- Lu2H2ClI3 (P3m1): r²SCAN+D3(BJ) calculated Eg 3.48 eV
- K2Na2OSe (P4mm), (100) biaxial strain, ε = -0.8%: DD-r²SCANH calculated Eg 4.17 eV
- K3HCl2 (P-3m1), on the lattice of Rb3HCl2: DFT (LDA) calculated Eg 2.65 eV
- Cd3N2 (C2/m), constrained to the Ca3N2 lattice: DFT-r2SCAN calculated Eg 0.00 eV
- OsSi4Sb4 (P1): PBE0+SOC calculated Eg 1.99 eV
- GaAl2As2P (Cm): evGW0@r²SCAN calculated Eg 2.17 eV
- Nb2VMn3Al6 (Imm2): HISS calculated Eg 0.39 eV
- Cu2MgSiS4 (I-42m), constrained to the Cu2CdSiS4 lattice: AK13 calculated Eg 2.74 eV; vs measured: unstrained Cu2MgSiS4 (orthorhombic, Pmn21): band gap = 3.2 eV
- BeTe (F-43m), +1% uniaxial strain along [001]: vdW-DF3-opt2 calculated Eg 1.98 eV; vs measured: unstrained BeTe (zinc blende, F-43m): band gap = 2.8 eV (300 K, indirect, optical reflection)
- chalcopyrite CuGaSe2 (I-42d): DFT-HSE06 calculated Eg 1.38 eV; vs measured: band gap = 1.63 eV (chalcopyrite, 298 K)
- LaIn2BiS4 (P2/m): DFT-r2SCAN calculated Eg 0.58 eV
- AuVO3 (R-3): DFT-r2SCAN calculated Eg 0.70 eV
- Tl3TeBr (C2/m), (100) biaxial strain, ε = -1.5%: DFT-HSE06 calculated Eg 0.96 eV
- WCu (P63/mmc): HISS calculated Eg 0.00 eV
- LaYO3 (P-3m1), external pressure of 2.5 GPa: DFT-HSE06 calculated Eg 5.51 eV
- Cu2PS4 (I-42m), +1.2% biaxial strain in the (001) plane: DFT-PBEsol calculated Eg 0.00 eV
- InScN2 (I-42d), constrained to the InGaN2 lattice: evGW0@r²SCAN calculated Eg 3.20 eV
- SrCu2SiS3Se (P1), +1.6% equibiaxial strain in (001), other strain components zero: DFT-r2SCAN calculated Eg 1.81 eV
- SiGe (Imm2), -2.4% biaxial strain in the (001) plane: evGW0@r²SCAN calculated Eg 0.38 eV; vs measured: Si0.5Ge0.5 (alloy, amorphous): optical gap = 1.43 eV (film, hydrogenated a-Si,Ge:H, about 50 at.% Ge, magnetron sputtered, Tauc plot)
- ScPb2TaO6 (Amm2): LAK calculated Eg 3.53 eV
- TiAgCu4 (F-43m), shear strain of +4.5% between the [001] and [110] directions: DFT-PBEsol calculated Eg 0.00 eV
- Rb2Sc2F4Br3Cl (I4mm), (001) biaxial strain, ε = -1.5%: DFT (LDA) calculated Eg 3.45 eV
- GaS (R-3m): HSE06+D3 calculated Eg 2.58 eV; vs measured: GaS (3-layer polytype, R-3m): band gap = 2.55 eV (film, room-temperature photoluminescence)
- Rb2HfCl6 (P-3m1): DFT-HSE06 calculated Eg 5.43 eV